DFT results

zinc-blende ZnS, (001) biaxial strain, ε = +3% | DFT-PBE | strain energy per atom 9.569 meV per atom | half-trace of the in-plane stress tensor (compression negative) 2.444 GPa
HfSSe (P3m1) | GW (G0W0@PBE) | calculated E_g^dir 2.411 eV
InGa3Al2N6 (indium gallium aluminum nitride) (Cm), [010] axis strained uniaxially by +1% | DFT-PBE | electron band mass 0.18 m_0
potassium aluminum molybdate (P-3m1), at 6 gigapascals | DFT-PBEsol | volume 14.0 Å3/atom
TaSnPtS6 (tantalum tin platinum sulfide) (P3m1), at 1 gigapascals | DFT (r2SCAN) | electronic density of states near the Fermi level (within about 0.2 eV) 0.223 states/eV per atom
PdCuP (P-62m) | DFT-PBEsol | enthalpy of formation -0.22 eV/atom
cubic germanium monosulfide (Fm-3m) | DFT-PBEsol | volume 19.0 Å3/atom; vs lab value: GeS (Pnma): volume 20.48 Å³/atom (diffraction)
Ti2SiN (R-3m), +2.25% biaxial strain in the (11-20) plane, other dimensions held | PET-OMat-S (machine-learned potential) | strain energy per atom 14.29 meV per atom | half-trace of the in-plane stress tensor (compression negative) 7.713 GPa
ZrTa2W2C5 (zirconium tantalum tungsten carbide) (Imm2) | DFT (r2SCAN) | enthalpy of formation -0.42 eV/atom
NbSrSbS6 (P312) | DFT (LDA) | calculated E_gap 0.00 eV
GeSi7 (Amm2), at 6 gigapascals | DFT (LDA) | calculated E_gap 0.34 eV
BaSrRu2O6 (barium strontium ruthenium oxide) (Imm2), (001) biaxial strain, ε = +1% | DFT (LDA) | unit-cell parameter a 5.563 Å | lattice constant b 7.860 Å | c lattice constant 5.499 Å | theoretical density 7.225 g/cm³ | mean nearest-neighbour distance 2.082 Å | shortest bond length from Ru to its first coordination sphere 1.963 Å
Fe-Co-Ni compound Fe2CoNi (Pmma), (010) biaxial strain, ε = +3% | MEAM (force field) | strain energy per atom 13.79 meV per atom | half-trace of the in-plane stress tensor (compression negative) 4.296 GPa
zinc-blende CdS (F-43m) | DFT (LDA) | VRH Poisson's ratio 0.390 | longitudinal wave velocity of the polycrystalline aggregate 4.514 km/s | polycrystalline transverse sound velocity 1.917 km/s | Θ_D (elastic) 224.8 K; vs lab value: CdS (P63mc): transverse speed of sound 1.8 km/s (300 K), Debye temperature 219 K; CdS (hexagonal, P63mc): Poisson's ratio 0.38 (293 K, polycrystal average from single-crystal data); CdS (wurtzite, P63mc): longitudinal speed of sound 4.24 km/s
ScSbSeTe2 (P2_1/m), (001) biaxial strain, ε = -4.5% | PET-OMAD-S+D3(BJ) (machine-learned potential) | volume 25.8 Å3/atom
Ag4CoO3 (silver cobalt oxide) (Cc) | DFT (r2SCAN) | total magnetic moment per atom 0.38 μB per atom
Co4B3 (C2/c), +1.5% uniaxial strain along [010] | DFT-PBEsol | total magnetic moment per atom 0.12 μB per atom
La-Fe-Sn compound LaFe3Sn2 (P6/mmm), using the LaRu3Sn2 cell parameters | DFT-PBE | mean nearest-neighbour distance 2.790 Å | average distance from the Fe site to its 8 nearest neighbors 2.794 Å
Co2NiSi6 (I4/mmm), -0.8% biaxial strain in the (110) plane | DFT-PBE | unit-cell parameter a 3.812 Å | c lattice constant 16.02 Å | theoretical density 4.924 g/cm³ | mean nearest-neighbour distance 2.314 Å | shortest bond length from Co to its first coordination sphere 2.302 Å | maximum distance from Co to its first-shell neighbors 2.335 Å
HfMg2GeO6 (R3) | SevenNet-l3i5 (machine-learned potential) (remark: without LO-TO splitting) | highest-frequency Γ mode without LO–TO splitting 661 1/cm
HfZrC2 (hafnium zirconium carbide) (Cm) | PET-OMAD-S (machine-learned potential) | volume 12.5 Å3/atom
GaAlO3 (gallium aluminum oxide) (R32), (0001) biaxial strain, ε = +1% | PET-OMAD-S (machine-learned potential) | volume 9.3 Å3/atom
WMo2CrN4 (tungsten molybdenum chromium nitride) (P-3m1) | LAK | volume 9.8 Å3/atom
Si2CGe (R3m), under uniaxial strain of +3% in the [0001] direction, other dimensions fixed | PET-OMat-S (machine-learned potential) | strain energy per atom 9.960 meV per atom | uniaxial normal stress (compression negative) 6.684 GPa